| compound | space group | experiment | theory | result |
|---|---|---|---|---|
| CsNiPdF5 | Imma | - | r2SCAN+U | gap slope with pressure -83.8 meV/GPa; calculated gap slope with log volume 3.50 eV; calculated least direct gap slope with log volume 3.05 eV; log moment slope with log volume 0.02; hydrostatic bulk modulus 41.8 GPa |
| Ag$_2$MnSiS$_4$ | I$\bar{4}$2m | - | DFT (r2SCAN) | gap slope with pressure 29.4 meV/GPa; calculated gap slope with log volume -1.90 eV; calculated least direct gap slope with log volume -1.31 eV; log moment slope with log volume 0.07; hydrostatic bulk modulus 64.6 GPa |
| Na$_2$ZnSi$_2$O$_6$ | C2/c | - | DFT (r2SCAN) | gap slope with pressure 55.9 meV/GPa; calculated gap slope with log volume -4.12 eV; calculated least direct gap slope with log volume -4.12 eV; hydrostatic bulk modulus 73.7 GPa |
| C7H5O2Cl | P21 | - | r2SCAN+rVV10 | gap slope with pressure -65.1 meV/GPa; calculated gap slope with log volume 0.86 eV; calculated least direct gap slope with log volume 0.36 eV; hydrostatic bulk modulus 13.2 GPa |
| Rb$_2$CoAgH$_6$ | P$\bar{3}$m1 | - | DFT (r2SCAN) | gap slope with pressure 48.8 meV/GPa; calculated gap slope with log volume -1.09 eV; calculated least direct gap slope with log volume -1.39 eV; hydrostatic bulk modulus 22.3 GPa |
| Mg$_3$Sb$_2$ | R$\bar{3}$c | Mg3Sb2 (trigonal CaAl2Si2-type, P-3m1): bulk modulus = 38 GPa (300 K, equation of state fit to powder XRD) | r2SCAN+rVV10 | gap slope with pressure -121 meV/GPa; calculated gap slope with log volume 4.50 eV; calculated least direct gap slope with log volume 4.50 eV; hydrostatic bulk modulus 37.0 GPa |
| Hf2N2Se | P63/mmc | - | DFT (r2SCAN) | gap slope with pressure -1.1 meV/GPa; calculated gap slope with log volume 0.18 eV; calculated least direct gap slope with log volume -1.10 eV; hydrostatic bulk modulus 169 GPa |
| ordered Sr$_{0.5}$Ca$_{0.5}$ZnF$_4$ | I$\bar{4}$ | - | DFT (r2SCAN) | gap slope with pressure 47.4 meV/GPa; calculated gap slope with log volume -3.40 eV; calculated least direct gap slope with log volume -3.40 eV; hydrostatic bulk modulus 71.7 GPa |
| Li$_3$AlAs$_2$ | Ibam | - | DFT (r2SCAN) | gap slope with pressure -33.2 meV/GPa; calculated gap slope with log volume 1.19 eV; calculated least direct gap slope with log volume 0.05 eV; hydrostatic bulk modulus 35.9 GPa |
| Li$_8$NbO$_6$ | P$\bar{1}$ | - | DFT (r2SCAN) | gap slope with pressure -12.6 meV/GPa; calculated gap slope with log volume 1.32 eV; calculated least direct gap slope with log volume 1.00 eV; log moment slope with log volume 0.21; hydrostatic bulk modulus 105 GPa |
| YAuOSe | Cmme | - | DFT (r2SCAN) | gap slope with pressure -36.0 meV/GPa; calculated gap slope with log volume 3.21 eV; calculated least direct gap slope with log volume 3.18 eV; hydrostatic bulk modulus 89.2 GPa |
| AgCuSe | Cmcm | - | DFT (r2SCAN) | gap slope with pressure 14.7 meV/GPa; calculated gap slope with log volume -0.55 eV; calculated least direct gap slope with log volume -0.56 eV; hydrostatic bulk modulus 37.0 GPa |